{"formula": "I6Pb2Zn", "sg": "P3m1", "xc": "LDA", "electron effective mass [m0]": 0.55}
{"formula": "MoN2Zr", "sg": "P-6m2", "xc": "LDA", "average volume per atom [Å3/atom]": 10.6}
{"formula": "NbNiSi4", "sg": "F222", "case": "pressure: 6 GPa", "xc": "PBE", "near-Fermi-level density of states (DOS, window half-width ≈ 0.2 eV) [states/eV per atom]": 0.682}
{"formula": "InN2Y", "sg": "P4/mmm", "case": "(001) biaxial strain, ε = -2%", "xc": "PBEsol", "strain perpendicular to the (001) plane [%]": 1.388}
{"formula": "NbMoN2", "sg": "P-3m1", "xc": "PET-OMat-S (machine-learned potential)", "lowest Γ-point phonon frequency excluding acoustic modes (imaginary reported as negative) [1/cm]": 161.6}
{"formula": "sinoite (N2OSi2)", "case": "uniaxial [100] strain of -2%", "xc": "PBE", "distance from O to its farthest first-shell neighbor [angstrom]": 1.631, "⟨ε_⊥⟩ [%]": 0.421}
{"formula": "RuNiGe2", "sg": "Pmc21", "case": "+2.4% biaxial strain in the (001) plane", "xc": "PBEsol", "near-Fermi-level density of states (DOS, window half-width ≈ 0.2 eV) [states/eV per atom]": 0.282, "E_strained − E_unstrained [meV/atom]": 12.09, "average in-plane normal stress (+ tensile, − compressive) [GPa]": 5.825}
{"formula": "BiNbTe4", "sg": "P21/m", "xc": "rev-vdW-DF2", "average volume per atom [Å3/atom]": 31.4}
{"formula": "A15 Nb3Sn", "sg": "Pm-3n", "xc": "PBEsol", "ΔH_f [eV atom⁻¹]": -0.22, "lab value": "NbSn0.3333 (alloy, Pm-3n): formation enthalpy -21.59 kJ/mol, or -0.1678 eV/atom (298 K, Knudsen effusion mass spectrometry at high temperature)"}
{"formula": "ReS8TaW2", "sg": "P-6m2", "xc": "r²SCAN+D3(BJ)", "remark": "doubtful: it includes the strain energy of another functional's geometry", "ΔH_f [eV atom⁻¹]": -0.91}
{"formula": "AsBaFZn", "sg": "P4/nmm", "xc": "LDA", "computed band-gap energy [eV]": 0.31}
{"formula": "N3SiZr2", "sg": "P-3m1", "xc": "r2SCAN", "ΔH_f [eV atom⁻¹]": -1.15}
{"formula": "NiPd", "sg": "Pm-3m", "xc": "PBEsol", "average volume per atom [Å3/atom]": 12.6}
{"formula": "Al2CuNi", "sg": "P4/mmm", "case": "(110) biaxial strain, ε = -3%", "xc": "PBE+D2", "near-Fermi-level density of states (DOS, window half-width ≈ 0.2 eV) [states/eV per atom]": 0.234, "mean magnitude of the group velocity on the Fermi surface [10⁵ m/s]": 9.063}
{"formula": "C2TiV", "sg": "R-3m", "case": "(11-20) biaxial strain, ε = -2%", "xc": "PET-OMAD-S (machine-learned potential)", "average volume per atom [Å3/atom]": 9.0}
{"formula": "MoWS4", "sg": "P-6m2", "xc": "PBE", "remark": "doubtful: it includes the strain energy of another functional's geometry", "ΔH_f [eV atom⁻¹]": -0.92}
{"formula": "InS", "sg": "P6_3mc", "xc": "MACE-MPA-0 (machine-learned potential)", "average volume per atom [Å3/atom]": 28.0, "lab value": "InS (Pnnm): volume 23.29 Å³/atom (diffraction)"}
{"formula": "CdMnSe2", "sg": "Pm", "xc": "r2SCAN", "shortest center-to-vertex distance in the Cd coordination polyhedron [angstrom]": 2.639, "distance from Cd to its farthest first-shell neighbor [angstrom]": 2.659}
{"formula": "CdCu2MgO4", "sg": "Pm", "case": "Pm-ordered, unlike-pair fraction 62%", "xc": "PBEsol", "net magnetization [Bohr magnetons per atom]": 0.20}
{"formula": "Ge5Si3", "sg": "Pm", "xc": "PBEsol", "average volume per atom [Å3/atom]": 21.6}
{"formula": "O8P2Zn3", "sg": "C2/c", "xc": "MACE-MPA-0 (machine-learned potential)", "ΔH_f [eV atom⁻¹]": -2.11, "lab value": "O8P2Zn3 (phase not stated): formation enthalpy -2892 kJ/mol, or -2.306 eV/atom (298 K)"}
{"formula": "InN3Y2", "sg": "P-3m1", "case": "uniaxial [0001] strain of +1%", "xc": "PET-OMAD-S (machine-learned potential)", "average volume per atom [Å3/atom]": 13.8}
{"formula": "HgLi5", "sg": "P-6m2", "xc": "r2SCAN", "D_calc [g/cm³]": 3.142, "average nearest-neighbor distance [angstrom]": 2.981, "cell parameter a [angstrom]": 3.162, "lattice parameter c [angstrom]": 14.36, "mean Li-site bond distance (CN = 12) [angstrom]": 3.098}
{"formula": "Al2AsP", "sg": "Cm", "case": "pressure: 6 GPa", "xc": "PBEsol", "m_h* (harmonic average over directions) [m0]": 0.308}